## rhombohedral bismuth in R-3m
DFT (r2SCAN) results
volume per atom: 36.6 Å³/atom
observed: volume = 35.38 Å³/atom (diffraction)

## 2H-silicon carbide in P63mc, started as wurtzite
DFT (r2SCAN) results
remark: doubtful: it includes the strain energy of another functional's geometry
formation enthalpy: -0.36 eV atom⁻¹
observed: SiC (cubic, beta, F-43m): formation enthalpy = -65.3 kJ/mol, or -0.338 eV/atom (298.15 K)

## Sn2SSe3 in P-3m1, P-3m1 order with 12% unlike pairs
hybrid DFT (HSE06) results
calculated bandgap energy: 1.20 eV

## Zn2Ge3Cu3O8 in P4mm
rev-vdW-DF2 results
formation enthalpy: -0.92 eV atom⁻¹